At the HSE06 level, the Ni-Al compound Ni2Al (Cmc21, #36) (pressurized to 10 GPa) shows a calculated band gap of 0.00 eV.
According to PBE0, Be2Hg4TeSe5 (Cm, #8) (-4.5% equibiaxial strain in (001)) has a calculated band gap of 1.62 eV.
According to HSE06, dhcp Pd (P63/mmc) (-0.8% uniaxial strain along [11-20]) has a calculated band gap of 0.00 eV. Measurements on unstrained Pd (Fm-3m) find a band gap of 0 eV (a metal, no gap).
According to LDA, the Ti-Al-Cu compound TiAlCu2 (P4/nmm, #129) (lattice fixed to that of TiNiCu2) has a calculated band gap of 0.00 eV.
According to HSE06, InGaAlBP4 (I-4, #82) has a calculated band gap of 1.82 eV.
At the PBEsol+SOC level, the Mn-Mo compound Mn3Mo (Immm, #71) (-2.4% equibiaxial strain in (001)) shows a calculated band gap of 0.00 eV.
At the HSE06 level, scheelite-type LuVO4 (I41/a, #88) (shear strain of +4.5% between the [100] and [001] directions) shows a calculated band gap of 4.17 eV. When unstrained LuVO4 (I41/amd) is measured, the band gap is 3.8 eV (single crystal).
According to AM05, PdPtSb2 (palladium platinum antimonide) (P-3m1, #164) has a calculated band gap of 0.00 eV.
At the r2SCAN level, GaAl3N4 (gallium aluminum nitride) (C2/m, #12) (biaxially strained by -1.5% in the (001) plane, cell otherwise fixed) shows a calculated band gap of 4.08 eV. As measured, GaAl3N4 (alloy, P63mc) has a band gap of 5.2 eV (film, doped, 295 K, photoluminescence).
According to LDA, ZrSnS4 (zirconium tin sulfide) (P3m1, #156) (1/1 superlattice) has a calculated band gap of 0.71 eV.
According to evGW0@r²SCAN, MgHg2ZnTe4 (P3m1) (+1.12% shear strain between [11-20] and [0001]) has a calculated band gap of 0.89 eV.
At the r²SCAN+D3(BJ)-ATM level, CaLa2InO (calcium lanthanum indium oxide) (P4/mmm, #123) shows a calculated band gap of 0.00 eV.
At the optB88-vdW level, MgMoN2 (magnesium molybdenum nitride) (P63/mmc, #194) (+3% equibiaxial strain in (0001)) shows a calculated band gap of 0.28 eV.
At the DD-RSH-CAM level, YScGe2O7 (C2, #5) (-1.6% equibiaxial strain in (001)) shows a calculated band gap of 7.97 eV.
According to HSE06, GaAlNP (P3m1, #156) (lattice fixed to that of GaAlNAs) has a calculated band gap of 0.00 eV.
According to PBEsol, Cs2LiInF6 (P-3m1) has a calculated band gap of 5.58 eV.
According to HSE06, Al2SSe2 (Imm2) has a calculated band gap of 3.30 eV.
At the GFN1-xTB (tight binding) level, SnGe12Si3 (P3m1, #156) shows a calculated band gap of 0.00 eV.
At the HSE06 level, Ra3Sr3SO5 (Cm, #8) shows a calculated band gap of 4.00 eV.
According to r2SCAN, the Hf-Ti-Ir compound Hf3TiIr4 (Imm2, #44) (biaxially strained by -1.5% in the (100) plane, cell otherwise fixed) has a calculated band gap of 0.00 eV.
At the HSE06 level, MgHgSn2P4 (I-4) (+0.8% uniaxial strain along [001]) shows a calculated band gap of 1.32 eV.
According to HSE06, GaAlAsSb (P3m1, #156) (-1.2% equibiaxial strain in (0001)) has a calculated band gap of 0.99 eV.
At the LDA level, Ba4PI5 (C2/m, #12) shows a calculated band gap of 1.60 eV.
According to PBEsol, AgHg2ScSe4 (silver mercury scandium selenide) (I-42m, #121) has a calculated band gap of 0.58 eV.